We ran SCAN on Zr3GeO8 (P-43m, #215) (remark: doubtful) and found that its hole effective mass (harmonic mean over directions) is 2.864 m_0.
When Ta3W (P4/mmm) is calculated with HISS, the DOS within ~0.4 eV of E_F is 0.833 states/eV per atom.
When substitutional Hf on the Ti site (3-fold site) in Ti3C2Si MAX phase (1-in-24 replacement) is calculated with vdW-DF3-opt2, the DOS within ~0.4 eV of E_F is 0.311 states/eV per atom.
We ran HSE on a neutral Ru-on-Cr antisite defect in Nb2CrRuN2 (P4mm, #99) (24-atom simulation cell) and found that its DOS within ~0.4 eV of E_F is 0.383 states/eV per atom.
When a neutral vacancy on the Li sublattice in NaLiBe2P2 (P-3m1, #164) (54-atom simulation cell) is calculated with HSE, the calculated energy of the lowest unoccupied state relative to the highest occupied state is 0.000 eV.
We ran DFT-LDA on Pt4Pd4Zn (I4/mmm, #139) (remark: doubtful: it includes the strain energy of another functional's geometry) and found that its formation energy from the elements is -0.1 eV per atom.
When substitutional Pt on the Ni site (13-fold site) in Ni6Ge2Si (P-62m, #189) (1-in-18 replacement) is calculated with HSE, the DOS within ~0.4 eV of E_F is 0.207 states/eV per atom.
When substitutional Se on the Br site in PdBr2 (P4_2/mnm, #136) (x_Se = 25%) is calculated with TM, the DOS within ~0.4 eV of E_F is 0.622 states/eV per atom.
When substitutional Pd on the Ni site (next to 4 Fe, 4 Ni and 4 Pt) in Fe3CoPtNi3 (P4mm, #99) (1-in-12 replacement) is calculated with GGA-PBEsol, the substitution energy is 0.3 eV.
When the (110) surface of DyAl (Pm-3m) (5.0 Å film) is calculated with DFT-LDA (remark: doubtful: the cells may be in different spin or electronic states, so their differences needn't come from the stated change), the magnetization M is 2.6 μ_B/atom.
When the (010) Ba2Au2Sn surface (Immm, #71) (t_film = 9.6 Å) is calculated with r2SCAN+SOC, the electron work function is 3.3 eV.
When Pb substituting for Ga (site 2 of 2) in CaGa4O7 (C2/c) (1 in 8) is calculated with OFR2, the total magnetic moment per cell is 0.944 μB and the maximum spin magnetic moment on a single atom is 0.186 μB.
When the (100) surface of KAgF5 (C2/m) (4.2 Å film) is calculated with HSE, the calculated bandgap energy is 0.0 eV.
When the (100) SnGe2 surface (I-4m2, #119) (6.3-Å-thick slab passivated with hydrogen) is calculated with HSE, the calculated E_g (direct) is 1.365 eV.
We ran r²SCAN on the (110) Rh7Al3 surface (C2/m, #12) (t_film = 7.8 Å) and found that its DOS within ~0.2 eV of E_F is 0.866 states/eV per atom.
When substitutional Sb on the Si site in SiO2 (I-42d, #122) (1-in-16 replacement) is calculated with DD-RSH-CAM, the calculated energy of the lowest unoccupied state relative to the highest occupied state is 4.564 eV, the total magnetic moment per cell is 1 μB and the maximum spin magnetic moment on a single atom is 0.159 μB.
We ran PET-OMat-S (machine-learned potential) on RhAl6Ge2 (P-62m, #189) and found that its formation energy from the elements is -0.2 eV per atom.
When Ca6Si2NF (Fm-3m, #225) is calculated with r²SCAN, the hole effective mass (harmonic mean over directions) is 0.111 m_0 and the median of the energy distribution of optical transitions is 2.464 eV.
When the (010) MnFeB2 surface (Amm2, #38) (t_film = 4.3 Å) is calculated with PBEsol+DMFT, the max. long-lived d moment (PM state) is 3.275 μB and the max. instantaneous d moment is 3.495 μB.
When Lu substituting for Mg (6-fold site) in Mg3Nb6O11 (P-3m1) (1 in 6) is calculated with r²SCAN (remark: doubtful), the substitution energy is -0.5 eV.
We ran SevenNet-l3i5 (machine-learned potential) on Ca2LaBiO6 (R-3, #148) and found that its B_0 is 99 GPa.
We ran PBEsol+D3(BJ) on the (100) InAl2P2Sb surface (Imm2, #44) (t_film = 12.3 Å) and found that its calculated E_g (direct) is 0.982 eV.
When substitutional Se on the Ge site in Y2GeO5 (C2/c, #15) (1-in-4 replacement) is calculated with DFT-LDA, the calculated widest band gap in the vicinity of the Fermi level is 3.348 eV and the calculated energy of the lowest unoccupied state relative to the highest occupied state is 3.348 eV.
We ran HSE on a neutral vacancy on the Cd sublattice (site 1 of 2) in CdO (Pmmn, #59) (24-atom simulation cell) and found that its calculated widest band gap in the vicinity of the Fermi level is 0.848 eV, its calculated energy of the lowest unoccupied state relative to the highest occupied state is 0.848 eV, its total magnetic moment per cell is 2 μB and its maximum spin magnetic moment on a single atom is 0.806 μB. Measurements on undoped CdO (Fm-3m) find a band gap of 0.8 eV.
We ran AM05 on the (010) surface of Ge3C (Imm2) (11.8 Å film) (remark: doubtful: it includes the strain energy of another functional's geometry) and found that its surface formation energy is 0.0 J/m^2.
We ran GGA-PBEsol on the (110) Rh4Co surface (I4/m, #87) (t_film = 8.3 Å) and found that its surface formation energy is 3.0 J/m^2.
When a neutral Pt-on-S antisite (site 5 of 5) in Sn2Pt2S7Te (Cm) (24-atom cell, from the pure elements) is calculated with HSE, the E_form is 1.7 eV.
We ran HSE on ZrTiAs2 (P-3m1) and found that its calculated bandgap energy is 0.0 eV.
We ran GGA-PBEsol on a neutral vacancy on the O sublattice (next to 1 Al and 3 Ga) in CuGa4AlO8 (F-43m, #216) (28-atom simulation cell, with respect to the elemental phases) and found that its E_form is 5.6 eV.
When a neutral vacancy on the P sublattice in ordered MoAs0.5P0.5 (P-6m2, #187) (36-atom simulation cell) is calculated with r2SCAN+D3(BJ)-ATM, the DOS within ~0.4 eV of E_F is 0.526 states/eV per atom.
When a neutral Hf-on-Ru antisite defect in Hf2RuGe2 (P4/mbm, #127) (30-atom simulation cell) is calculated with r²SCAN, the DOS within ~0.4 eV of E_F is 0.437 states/eV per atom.
We ran HSE on a film with its surfaces parallel to the (110) planes of BeSnSb2 (ca. 11 Å thick, in the ordered crystal's own setting) and found that its electron affinity (EA) is 4.5 eV.